Simulation summary

(11-20) VNbC2 surface (P-6m2), 7.3 Å thin film by DFT-PBEsol -> mean NN distance 2.020 Å, film thickness t from the outermost nuclear positions 5.941 Å, smallest interatomic separation 1.916 Å
(100) Al2Cd surface (I4/mmm), 6.1 Å thin film by PET-OMAD-S (machine-learned potential) -> specific surface energy 0.80 J/m²
Mo4FeCoB4 (P4/m) by DFT-PBE -> unit cell dimension a 5.721 Å, unit-cell parameter c 3.181 Å, density ρ 8.639 g cm⁻³, mean NN distance 2.121 Å, average distance from Mo to its 6 nearest neighbors 2.329 Å
(11-20) CdZnSSe surface (R3m), 4.0 Å thin film by DFT-PBEsol -> theoretical lowest direct bandgap 2.251 eV [experimental value: Cd0.5Zn0.5S0.5Se0.5 (wurtzite, P63mc): band gap 2.45 eV (film, 300 K, optical transmission)]
(11-20) ordered TlCl0.5Br0.5 surface (R-3m), 9.1 Å thin film by DFT (LDA) -> theoretical lowest direct bandgap 2.769 eV
TaMoS2Se2 (P3m1), Bi substituting for Se (next to 3 Mo), 1 in 8 by optB88-vdW -> DOS within ~0.4 eV of E_F 0.521 states/eV per atom
(11-20) rhombohedral lanthanum aluminate surface (R-3c), 8.0 Å thin film by PBE0 -> EA 1.49 eV
InBP2 (R3m) by LAK -> DOS within ~0.4 eV of E_F 0.023 states/eV per atom
Nb4VSe8 (P63/mmc), neutral Va(Se) (3-fold site), 26-atom simulation cell by DFT-PBEsol -> average outward breathing displacement of the defect's nearest neighbours -0.036 Å, maximum host-atom displacement Δr_max 0.071 Å
Ba2HfO4 (I4/mmm) by PBE+U -> theoretical widest band gap in the vicinity of the Fermi level 3.513 eV, theoretical electronic gap between occupied and empty levels 3.513 eV
CdO (cadmium oxide) (Fm-3m), (001) face, 9.4 Å thin film by DFT (LDA) (remark: doubtful) -> electron work function 5.30 eV
Li2TaNbO6 (R3), neutral Vac(Ta), 40-atom cell, μ_i = μ_i(pure element) by DFT-PBEsol -> defect formation enthalpy ΔH_f 18.04 eV